Calculated properties

With optB88-vdW, we obtain for r-BN (R3m) (at 6 GPa) a volume of 8.0 Å³ per atom. Measurements on BN (F-43m) at ambient pressure find a volume of 5.91 Å³/atom (diffraction).
With PBEsol, we obtain for PdPbI6 (R-3m) (+0.75% (0001) biaxial strain) a volume of 40.4 Å³ per atom.